Computed values

- Sc₄As₂SbSe in P2/m, no. 10, +1.2% biaxial strain in the (001) plane: DFT (PBEsol) atomic volume 21 Å³/atom
- AgCdHgBSe4 in I-4, +3% uniaxial strain along [100], other dimensions held: HSE06 hybrid DFT mean NN distance 2.318 angstrom, minimum first-shell distance around Cd 2.676 angstrom, maximum first-shell Cd–neighbour separation r_max 2.680 angstrom
- zinc indium selenide in R3m, no. 160, +1% biaxial strain in the (0001) plane: r2SCAN+D3(BJ) atomic volume 26 Å³/atom; vs experiment: unstrained ZnIn2Se4 (I-4): volume = 26.60 Å³/atom (diffraction)
- Co2RuPd in P21/m: HSE06 hybrid DFT (remark: doubtful: it includes the strain energy of another functional's geometry) formation energy 0.0 eV per atom
- holmium monoselenide in I4/mmm, no. 139, +2% uniaxial strain along [100]: DFT (PBEsol) (remark: doubtful) length of lattice vector c 5.746 angstrom, ρ 8.441 g/cm³, mean NN distance 2.873 angstrom, maximum first-shell Ho–neighbour separation r_max 2.890 angstrom, average transverse strain -0.529 %
- ordered Hg₀.₂Mg₀.₈S in I4̄, no. 82: revTPSS (remark: doubtful: it includes the strain energy of another functional's geometry) formation energy -1.2 eV per atom
- BaIn₄O₇ in Pmmn, no. 59: HSE06 hybrid DFT theoretical lowest direct bandgap 3.094 eV, median optical transition energy 9.630 eV
- Al4Se4BrClI2 in P1: HSE06+D3 ρ 3.428 g/cm³, mean NN distance 2.353 angstrom, lattice parameter a 7.731 angstrom, lattice parameter b 7.712 angstrom, length of lattice vector c 8.415 angstrom, average Se-site bond length (3 nearest neighbors) 2.440 angstrom
- In₂Al₆As₇Bi in P3m1, no. 156: r2SCAN meta-GGA formation energy -0.4 eV per atom
- Sr₂LaWO₆ in C2/m, no. 12, -0.5% biaxial strain in the (001) plane: r2SCAN meta-GGA lattice parameter a 10.08 angstrom, lattice parameter b 5.915 angstrom, length of lattice vector c 6.035 angstrom, ρ 6.590 g/cm³, mean NN distance 2.130 angstrom, minimum first-shell distance around W 1.969 angstrom
- Pb₂AlNbO₆ in Fm3̄m, no. 225: DFT (PBEsol) hole effective mass mh* harmonically averaged over directions 0.421 m0, isotropic shear modulus μ (Hill approximation) 95.70 GPa, VRH-averaged elastic modulus E 245.0 GPa, C11 292.0 GPa, C12 132.4 GPa
- CdZnTe2 in Pna21, -1.2% uniaxial strain along [001]: r2SCAN meta-GGA lattice parameter a 7.743 angstrom, lattice parameter b 8.985 angstrom, length of lattice vector c 7.256 angstrom, ρ 5.698 g/cm³, mean NN distance 2.690 angstrom, minimum first-shell distance around Cd 2.829 angstrom
- CsK5Sb2 in P3m1: r2SCAN meta-GGA C33 25.02 GPa, C44 4.42 GPa, VRH Poisson's ratio 0.287, longitudinal wave speed cL in a polycrystal 2.811 km s⁻¹, shear sound speed (polycrystalline) 1.535 km s⁻¹
- Y2WMoSi2C in Cm: DFT (PBEsol) formation energy -0.6 eV per atom
- NbF5 in P4/n: vdW-DF conduction-band effective mass 3.77 m0
- TlMgSbBr6 in P312, at 0.5 GPa: v2-sregTM theoretical band gap 2.8 eV